Calculated properties

cubic Ca₃NAs by r2SCAN (remark: without LO-TO splitting) -> highest optical phonon frequency at Γ 375 cm-1
CdSbS2Br (C2/m) by r2SCAN (remark: without LO-TO splitting) -> highest optical phonon frequency at Γ 325 cm-1
L10 AuAg, +1% (100) biaxial strain, out-of-plane dimension fixed by PBE (remark: without LO-TO splitting) -> highest optical phonon frequency at Γ 137 cm-1
PbTi₂SnO₆ (No. 225) by PET-OMat-S (machine-learned potential) (remark: without LO-TO splitting) -> highest optical phonon frequency at Γ 779 cm-1
ordered Mg₀.₂₅Zn₀.₇₅S (No. 156), -1.2% strain applied along the [0001] axis by PBEsol (remark: without LO-TO splitting) -> highest optical phonon frequency at Γ 391 cm-1
PtNi₂ (No. 139), constrained to the FeNi₂ lattice by PBEsol (remark: without LO-TO splitting) -> highest optical phonon frequency at Γ 341 cm-1
CsPbI₃ (cesium lead iodide) (No. 221), constrained to the CsPbBr₃ lattice by PBE (remark: without LO-TO splitting) -> highest optical phonon frequency at Γ 139 cm-1
RbSrBi (No. 44) by PET-MAD-S 1.6 (machine-learned potential) (remark: without LO-TO splitting) -> highest optical phonon frequency at Γ 111 cm-1
ordered PdNiGe₀.₅Si₁.₅ (No. 6) by MACE-MPA-0 (machine-learned potential) (remark: without LO-TO splitting) -> highest optical phonon frequency at Γ 361 cm-1
2H-Si₀.₅Ge₀.₅, uniaxial ε_[0001] = -3.6%, ε⊥ = 0 by LDA (remark: without LO-TO splitting) -> highest optical phonon frequency at Γ 435 cm-1; vs experiment: Si0.5Ge0.5 (diamond-type random alloy, Fd-3m): highest zone-centre phonon = 490 cm⁻¹ (film, 300 K, Raman scattering)
alpha-calcium fluoride by PBE (remark: without LO-TO splitting) -> highest optical phonon frequency at Γ 307 cm-1; vs experiment: highest zone-centre phonon = 323 cm⁻¹ (fluorite, single crystal, 300 K, Raman spectroscopy)
Ba2SrHf3O9 (P4/mmm) by SevenNet-0 (machine-learned potential) (remark: without LO-TO splitting) -> highest optical phonon frequency at Γ 769 cm-1
cinnabar-type mercury telluride, +2% (0001) biaxial strain, out-of-plane dimension fixed by r2SCAN (remark: without LO-TO splitting) -> highest optical phonon frequency at Γ 181 cm-1; vs experiment: HgTe (zinc blende, F-43m): highest zone-centre phonon = 116 cm⁻¹ (film, 1.5 K, resonant Raman scattering)
ordered Mg₀.₂₅Zn₀.₇₅O (No. 25), biaxially strained by -3% in the (001) plane by PET-OMat-S (machine-learned potential) (remark: without LO-TO splitting) -> highest optical phonon frequency at Γ 550 cm-1
SnCSi₂O₈ (No. 6) by MACE-MPA-0 (machine-learned potential) (remark: without LO-TO splitting) -> highest optical phonon frequency at Γ 1948 cm-1
WNi (P4/mmm), -3.6% biaxial strain in the (001) plane by PBE (remark: without LO-TO splitting) -> highest optical phonon frequency at Γ 269 cm-1